First-principles data

* trigonal Zn2MgO3 (P3m1), under uniaxial strain of +1.2% in the [11-20] direction: r²SCAN ε(0) 8
* trigonal potassium hexafluorogermanate (P-3m1), under biaxial strain of +1.2% in the (0001) plane: GGA-PBEsol ε(0) 8
* tetragonal ordered MgSn0.5Si0.5N2 (I-4), under biaxial strain of -4.5% in the (001) plane: r²SCAN ε(0) 9
* BaCuSF (P4/nmm): GGA-PBEsol ε(0) 14
* trigonal ordered Mg0.5Zn0.5Se (P3m1): GGA-PBEsol ε(0) 9
* Ba2AlSbO6 (Fm-3m), on the lattice of Sr2AlSbO6: GGA-PBEsol ε(0) 14
* rhombohedral ordered ZnS0.5Se0.5 (R3m): GGA-PBEsol ε(0) 10
* CsO2I (C2/c): GGA-PBEsol ε(0) 15
* monoclinic SnMg3SrN4 (Cm): GGA-PBEsol (remark: doubtful) ε(0) 20
* monoclinic BiScSe3 (P21/m): GGA-PBEsol (remark: doubtful) ε(0) 32
* HfSiO4 (F-43m), +2.4% uniaxial strain along [110]: r²SCAN ε(0) 4 [measured: unstrained HfSiO4 (amorphous): static permittivity = 15]
* tetragonal CdK2H4 (I4/mmm): GGA-PBEsol ε(0) 14
* orthorhombic ZnBeSeTe (Pmm2), under biaxial strain of -1% in the (010) plane: GGA-PBEsol ε(0) 10
* cubic Ti3ZnLi2O8 (P213): GGA-PBEsol ε(0) 30 [measured: Ti3ZnLi2O8 (alloy, P4332): static permittivity = 25.6 (microwave dielectric measurement)]
* trigonal Cs3Cl2Br (P-3m1): GGA-PBEsol ε(0) 6
* cubic FeCaSrH6 (F-43m): GGA-PBEsol (remark: doubtful) ε(0) 12
* LiAgAlInS4 (I-4): GGA-PBEsol ε(0) 8
* rhombohedral ordered BeZnS0.5Te1.5 (R3m): GGA-PBEsol (remark: doubtful) ε(0) 10
* orthorhombic Ta3ScO9 (Pnma): GGA-PBEsol ε(0) 46
* trigonal Cs3ClBr2 (P-3m1): GGA-PBEsol ε(0) 6
* Mg2LiAlSe4 (I-42m): GGA-PBEsol ε(0) 7
* rhombohedral GaYCO (R-3m): GGA-PBEsol ε(0) 21
* cubic BaKP (F-43m): SOGGA (remark: doubtful) ε(0) 11
* monoclinic ordered KTa0.5Nb0.5O3 (Cm), +2% [001] uniaxial strain, lateral dimensions fixed: r²SCAN ε(0) 85 [measured: KTa0.5Nb0.5O3 (alloy): static permittivity = 290 (at 12.5 GHz, 350 nm film on R-plane sapphire, resonant cavity)]